At the PBEsol level, tetragonal WAs₂ (tungsten diarsenide) (I4/mcm) shows a volume of 16.5 Å³ per atom. According to rVV10, triclinic C₂₆H₁₀N₄ (P-1) (remark: without LO-TO splitting) has a highest zone-center phonon of 3122 cm⁻¹. According to HSE06+D3, HfTi2SnS8 (P3m1) (at 1 GPa) has a change in volume of -3.855 %. At the mBEEF level, orthorhombic As1 P3 Pd2 Sr1 (Imm2) shows a density of states within about 0.2 eV of the Fermi level of 0.189 states/eV per atom. According to WC, rhombohedral Ge2 Si7 Sn5 (R3m) (remark: doubtful: it includes the strain energy of another functional's geometry) has a formation energy of 0.13 eV per atom. According to r2SCAN+rVV10, trigonal ordered Sc₀.₅In₀.₅N (P3m1) (ε_[0001] = -1.2%, uniaxial) has a hole mass (harmonic mean over directions) of 0.595 m_e. At the HISS level, monoclinic MnCl₂ (manganese dichloride) (P2₁) (in the unit cell of CrCl₂) shows a largest spin moment on one atom of 4.627 μB. According to r2SCAN, ZrV2S4 (Cm) (on the lattice of ZrV2Se4) has a mean distance to the nearest neighbour of 2.557 Å and a mean distance from the S site to its first shell of neighbours of 2.629 Å. According to r2SCAN, InBP2 (P-4m2) has a theoretical smallest direct gap of 0.704 eV. At the HISS level, hexagonal Ag1 Ga2 Mg6 (P-62m) shows a theoretical band gap of 0.00 eV. According to r2SCAN, triclinic Ca1 Cd1 Mg2 Se1 Te3 (P1) has an electron effective mass of 0.36 electron masses. According to MACE-MPA-0 (machine-learned potential), rhombohedral Ba1 Ge7 P12 (R-3) ((0001) plane strained biaxially by +2%) has a volume of 22.3 Å³ per atom. According to r2SCAN, orthorhombic Ca1 F7 Fe2 Li1 (Imma) has a magnetic moment of 0.00 μB per atom. According to vdW-DF-cx, rhombohedral Cs2 Lu1 S4 Sc1 (R-3m) has an electron effective mass of 0.54 electron masses. According to PET-OMat-S (machine-learned potential), orthorhombic Ba1 Cu1 In1 Se1 Te2 (Cmc2₁) has a lowest optical phonon at the zone centre (negative if imaginary) of 26.80 cm⁻¹. According to PBEsol, Mn3AuN (P-4m2) (+3% biaxial strain in the (110) plane) (remark: doubtful: two programs disagree under PBEsol) has an extinction coefficient at 589 nm of 3.068. At the MS-PBEl level, trigonal Mo1 Si2 Ti3 (P-3m1) shows a theoretical band gap of 0.00 eV. According to PBEsol, rhombohedral Br6 K1 Os1 (R-3m) (pressurized to 1 GPa) has a volume of 31.9 Å³ per atom. At the PBEsol+DMFT level, Co4RuAl3 (P4mm) shows a largest lasting moment of a d shell in the paramagnet of 1.054 μB, a largest instantaneous moment of a d shell of 1.685 μB and a mass enhancement of the quasiparticles of 2.847. At the PBEsol+DMFT level, tetragonal Cr1 Ni6 Sn1 (P4/mmm) shows a theoretical band gap of 0.00 eV. At the HSE06 level, monoclinic Ge1 S3 Sr2 (C2/c) shows a theoretical band gap of 3.11 eV. At the HSE06 level, monoclinic Fe2 Ni2 Pt3 (C2/m) (remark: doubtful) shows a volume of 13.7 Å³ per atom. At the r2SCAN+D3(BJ) level, CdI2-type titanium(IV) telluride ((11-20) plane strained biaxially by -3%) shows a density of states within about 0.2 eV of the Fermi level of 0.414 states/eV per atom, a mean Fermi velocity of 4.305 10⁵ m/s, an energy relative to the unstrained cell of 11.85 meV/atom and a mean in-plane stress, positive in tension of -2.557 GPa. At the GW (G0W0 from HSE06) level, MgZn2HgTe4 (I-4) shows a theoretical smallest direct gap of 2.137 eV. According to PET-MAD-S 1.6 (machine-learned potential), fluorite-type AuIn₂ has a volume of 23.7 Å³ per atom. When it is measured, the volume is 22.91 Å³/atom (diffraction). According to PET-MAD-S 1.6 (machine-learned potential), trigonal Cs1 F6 Hg1 Li1 (P312) has a volume of 18.6 Å³ per atom. At the PBEsol level, cubic Li1 Nb1 Pb1 Ru1 (F-43m) shows a lowest optical phonon at the zone centre (negative if imaginary) of 156.7 cm⁻¹ and a birefringence (extraordinary less ordinary index) of 0.000. According to HSE06, triclinic Al1 In3 O12 Y4 (P-1) has a theoretical smallest direct gap of 4.715 eV. According to HSE06, monoclinic C3 Ge4 Si5 (Cm) (pressurized to 4 GPa) has a theoretical band gap of 0.00 eV. According to WC, hexagonal lanthanum(III) oxide (P-3m1) (ε_[11-20] = +2%, uniaxial) (remark: doubtful) has an electron effective mass of 1.34 electron masses. At the r2SCAN level, Tl2MgH4 (I4/mmm) shows a volume of 15.4 Å³ per atom. According to B1WC, InGaS2Se (Cmc21) has an onset of strong absorption (10 per μm) of 3.343 eV, a reflectance at 589 nm of 21.74 %, a refractive index at 589 nm of 2.747, an extinction coefficient at 589 nm of 0.000, a refractive index at 193 nm of 2.815 and an extinction coefficient at 193 nm of 1.818.